Pt6GaGe [I-42m] was studied in HSE06, where its ΔE_f equals -0.53 eV per atom.
K2SrO2 [P-3m1] was studied in SevenNet-l3i5 (machine-learned potential) (remark: doubtful: it relaxed to a cell whose proportions differ from the given one's by over 8%), where its ΔE_f equals -1.69 eV per atom.
Sn7Sb [I-42m] was studied in r2SCAN, where its mean density of states in a window of roughly ±0.2 eV centred on E_F equals 0.467 states/eV per atom.
AlLaZn3 [I4mm] was studied in PBEsol, where its (ρλ)_ab equals 13.52 10⁻¹⁶ Ω m², its ρλ product along [001] equals 12.45 10⁻¹⁶ Ω m², its Poisson's ratio (Voigt–Reuss–Hill average) equals 0.264, its longitudinal sound velocity v_l (polycrystalline) equals 4.680 km/s, its shear sound speed (polycrystalline) equals 2.650 km/s and its Θ_D (elastic) equals 327.6 K.
CuTiZr2 [P42/mmc] was studied in r2SCAN+SOC, where its theoretical energy gap equals 0.00 eV.
Hf2NbIrO8 [Cmm2] was studied in PBEsol, where its ΔE_f equals -2.67 eV per atom.
B6Sb5P [P31m] (+3% shear strain between [11-20] and [0001]) was studied in HSE06, where its theoretical energy gap equals 1.32 eV.
Within SevenNet-0 (machine-learned potential), ordered PbSi0.25Ge0.75 [P3m1] (-2.25% (10-10) biaxial strain) is found to have an elastic strain energy of 3.205 meV atom⁻¹ and a ⟨σ_∥⟩ (tension positive) of -0.655 GPa.
AuCr2Ni3Pd2 [Fmmm] was studied in PBEsol, where its theoretical energy gap equals 0.00 eV.
Within HSE06, GaHf2Mn3 [R-3m] is found to have a ΔE_f of 0.64 eV per atom.
Within PBEsol, PbSn [P-6m2] is found to have a mean density of states in a window of roughly ±0.2 eV centred on E_F of 0.206 states/eV per atom and an average v_F of 4.271 10⁵ m/s.
Within rev-vdW-DF2, M'-O4TaY [P2/c] is found to have a theoretical energy gap of 4.12 eV. Experiment gives O4TaY (P2/c) a band gap of 5.1 eV (powder, absorption edge and luminescence excitation).